Compound; Space group; Case; Functional; Cell volume per atom [Å³ per atom]; experiment
MgB2C2; Pnnm; at 10 GPa; r2SCAN; 8.5; -
triclinic CsH₂N; P1; -; PBEsol; 18.6; -
orthorhombic hafnium zirconate; Pmn2₁; -; r2SCAN; 10.0; -
trigonal VTaP₂; P-3m1; -; PBEsol; 14.2; -
orthorhombic Ta₂NbAsB₂; Amm2; -; TM; 14.1; -
rhombohedral Mg₂Cd₃Se₃Te₂; R3m; -; PBEsol; 29.8; -
rhombohedral CaTaN₂; R-3m; -; r2SCAN; 12.0; -
monoclinic cuprous sulfide; C2/m; -; rVV10; 15.4; Cu2S (P43212): volume = 15.02 Å³/atom (diffraction)